DFT results

## Al2 La1 O6 Y1 (R32, No. 155)
DFT-PBEsol results
ΔEf: -3.43 eV per atom

## Cu2 Ni1 (Fm-3m, No. 225)
DFT-PBEsol results
ΔEf: 0.50 eV per atom

## Hf2 N6 Nb2 Ti1 Zr1 (C2, No. 5)
DFT-PBE results
remark: doubtful: it includes the strain energy of another functional's geometry
ΔEf: -1.47 eV per atom

## Al2 As1 Sb1 (Cm, No. 8)
PET-OMat-S (machine-learned potential) results
ΔEf: 0.01 eV per atom

## Cd1 Hg2 Mg3 Te8 Zn2 (C2, No. 5)
PET-OMat-S+D3(BJ) (machine-learned potential) results
ΔEf: -0.46 eV per atom

## Ca2AsP5 (Cm)
DFT (LDA) results
remark: doubtful: it includes the strain energy of another functional's geometry
ΔEf: -0.65 eV per atom

## germanium monosulfide (R3m, No. 160)
DFT-PBEsol results
ΔEf: -0.28 eV per atom
experiment: GeS (Pnma): formation enthalpy = -69 kJ/mol (298 K)

## Al5 As4 In3 P4 (P1, No. 1)
DFT-PBE results
ΔEf: -0.42 eV per atom

## Cl1 Cs1 I2 Sn1 (P4/mmm, No. 123)
revTPSS results
remark: doubtful: it includes the strain energy of another functional's geometry
ΔEf: -1.21 eV per atom

## In2 P1 Sb1 (R3m, No. 160)
DFT-PBE results
remark: doubtful: it includes the strain energy of another functional's geometry
ΔEf: -0.13 eV per atom

## Co1 Fe1 Mn2 Ni12 (I4/mmm, No. 139)
DFT-PBEsol results
ΔEf: -0.06 eV per atom

## Ga3PAs2 (Imm2)
DFT-PBEsol results
ΔEf: -0.34 eV per atom

## Hf1 Pt2 Se6 (C2/m, No. 12)
DFT (LDA) results
remark: doubtful: it includes the strain energy of another functional's geometry
ΔEf: -0.66 eV per atom

## Ge1 N8 Sn5 (Pm, No. 6)
revPBE results
remark: doubtful: it includes the strain energy of another functional's geometry
ΔEf: 0.45 eV per atom

## Bi2 In1 Sb1 Te6 (Pm, No. 6), two-dimensional crystal, 1L
PBE+D3(BJ) results
ΔEf: -0.11 eV per atom

## NaLiSr6Ir2O12 (R32)
DFT (LDA) results
remark: doubtful: it includes the strain energy of another functional's geometry
ΔEf: -2.58 eV per atom

## Ru1 Ti1 (Pm-3m, No. 221)
DFT-r2SCAN results
remark: doubtful: it includes the strain energy of another functional's geometry
ΔEf: -0.81 eV per atom
experiment: formation enthalpy = -154 kJ/mol, or -0.798 eV per atom (by calorimetry)

## Cd3 Se3 Te1 Zn1 (R3m, No. 160)
RPBE results
remark: doubtful: it includes the strain energy of another functional's geometry
ΔEf: -0.59 eV per atom

## I3 Sr1 Tl1 (Cmcm, No. 63)
DFT-PBE results
remark: doubtful: it includes the strain energy of another functional's geometry
ΔEf: -1.42 eV per atom

## hafnium titanate (P2_1/m, No. 11)
DFT-r2SCAN results
remark: doubtful: it includes the strain energy of another functional's geometry
ΔEf: -3.50 eV per atom
experiment: HfTiO4 (orthorhombic alpha-PbO2 type, disordered, Pbcn): formation enthalpy = -2034 kJ/mol (powder, 298 K, oxide-melt solution calorimetry with tabulated oxide enthalpies)

## Ge2 Ni1 Pd1 (Pmn2_1, No. 31)
DFT (LDA) results
remark: doubtful: it includes the strain energy of another functional's geometry
ΔEf: -0.41 eV per atom

## Ga1 Ni2 Zn1 (P4/mmm, No. 123)
SevenNet-0 (machine-learned potential) results
remark: doubtful: it relaxed to a cell whose proportions differ from the given one's by over 8%
ΔEf: -0.32 eV per atom

## SrCH2O3Cl (C2/m, No. 12)
DFT-PBE results
remark: doubtful: it includes the strain energy of another functional's geometry
ΔEf: -1.68 eV per atom

## Sc3AlGa2N6 (C2/m)
MACE-MPA-0 (machine-learned potential) results
ΔEf: -1.10 eV per atom